DFT results

HSE06 predicts that a neutral Ni vacancy in CoFeNiO4 (No. 74) (28-atom simulation cell) (remark: doubtful) has a theoretical largest eigenvalue gap in the neighborhood of the Fermi level of 0.700 eV, a theoretical energy gap between occupied and unoccupied states of 0.700 eV, a net spin magnetisation per cell of 18 μB and a maximum atom-resolved spin moment of 4.088 μB.

In experiments on Cd0.25Zn0.75S (alloy, P63mc), the band gap is 3.2 eV (film, optical absorption). DD-RSH-CAM gives CdZn3S4 (P-4m2) a theoretical largest eigenvalue gap in the neighborhood of the Fermi level of 3.474 eV and a theoretical energy gap between occupied and unoccupied states of 3.474 eV.

As measured, undoped HgSe (F-43m) has a band gap of 0.0 eV (zero-gap material). r2SCAN gives substitutional Bi on the Hg site in cinnabar-type mercury(II) selenide (No. 154) (sublattice concentration 1/12) a theoretical largest eigenvalue gap in the neighborhood of the Fermi level of 0.608 eV and a theoretical energy gap between occupied and unoccupied states of 0.000 eV.

PBEsol predicts that substitutional Ir on the Al site in cubic double perovskite strontium aluminum niobate (sublattice concentration 1/4) has a theoretical largest eigenvalue gap in the neighborhood of the Fermi level of 1.891 eV and a theoretical energy gap between occupied and unoccupied states of 1.891 eV.

HSE06 predicts that VNbO4 (No. 51) (remark: doubtful) has a theoretical largest eigenvalue gap in the neighborhood of the Fermi level of 1.293 eV.

HISS gives a neutral O vacancy (4-fold site) in BaMnS2O8 (No. 150) (36-atom simulation cell) a theoretical largest eigenvalue gap in the neighborhood of the Fermi level of 6.470 eV, a theoretical energy gap between occupied and unoccupied states of 6.470 eV, a net spin magnetisation per cell of 15 μB and a maximum atom-resolved spin moment of 4.468 μB.

B1WC gives Ni substituting for Mn in MnRh2S4 (I41/amd) (1 in 4) a theoretical largest eigenvalue gap in the neighborhood of the Fermi level of 0.803 eV, a theoretical energy gap between occupied and unoccupied states of 0.803 eV, a net spin magnetisation per cell of 3 μB and a maximum atom-resolved spin moment of 4.262 μB.

HISS predicts that substitutional Se on the Te site (site 1 of 2) in SrCa5Te6 (No. 12) (sublattice concentration 1/18) has a theoretical largest eigenvalue gap in the neighborhood of the Fermi level of 2.700 eV and a theoretical energy gap between occupied and unoccupied states of 2.700 eV.

HSE12 predicts that K2TiAs2 (No. 72) has a theoretical largest eigenvalue gap in the neighborhood of the Fermi level of 1.164 eV and a theoretical energy gap between occupied and unoccupied states of 1.164 eV.

HSE06 gives a neutral Li-on-Sc antisite defect in LiScNiSi (No. 216) (32-atom simulation cell) a theoretical largest eigenvalue gap in the neighborhood of the Fermi level of 0.610 eV and a theoretical energy gap between occupied and unoccupied states of 0.000 eV.

HSE06+D3(BJ) gives substitutional Cd on the Ga site (site 4 of 8) in Ga8Te3Se3S2 (No. 8) (sublattice concentration 1/16) a theoretical largest eigenvalue gap in the neighborhood of the Fermi level of 1.074 eV and a theoretical energy gap between occupied and unoccupied states of 0.000 eV.

HSE06 gives a neutral Cd vacancy (site 3 of 7) in Cd7ZnS5Se3 (No. 156) (48-atom simulation cell) (remark: doubtful: the moment doesn't fit the electron count, so bands are partly filled on this k-mesh) a theoretical largest eigenvalue gap in the neighborhood of the Fermi level of 1.363 eV, a theoretical energy gap between occupied and unoccupied states of 0.000 eV, a net spin magnetisation per cell of 1 μB and a maximum atom-resolved spin moment of 0.420 μB.

In the lab, CaSnO3 (R-3) shows a band gap of 4.4 eV (powder, optical absorption). HSE06 predicts that ilmenite-type calcium metastannate has a theoretical largest eigenvalue gap in the neighborhood of the Fermi level of 4.796 eV and a theoretical energy gap between occupied and unoccupied states of 4.796 eV.

HSE03 predicts that Ba2SiSSe3 (No. 11) has a theoretical largest eigenvalue gap in the neighborhood of the Fermi level of 3.096 eV and a theoretical energy gap between occupied and unoccupied states of 3.096 eV.

PBEsol+D3 predicts that Cd substituting for Ga (site 2 of 3) in Ag3Ga2AlSe6 (I-4) (1 in 4) has a theoretical largest eigenvalue gap in the neighborhood of the Fermi level of 0.747 eV and a theoretical energy gap between occupied and unoccupied states of 0.000 eV.

HSE06+D3(BJ) gives substitutional Al on the Ga site (site 4 of 5) in In3Ga5Se6S2 (No. 6) (sublattice concentration 1/10) a theoretical largest eigenvalue gap in the neighborhood of the Fermi level of 1.640 eV and a theoretical energy gap between occupied and unoccupied states of 1.640 eV.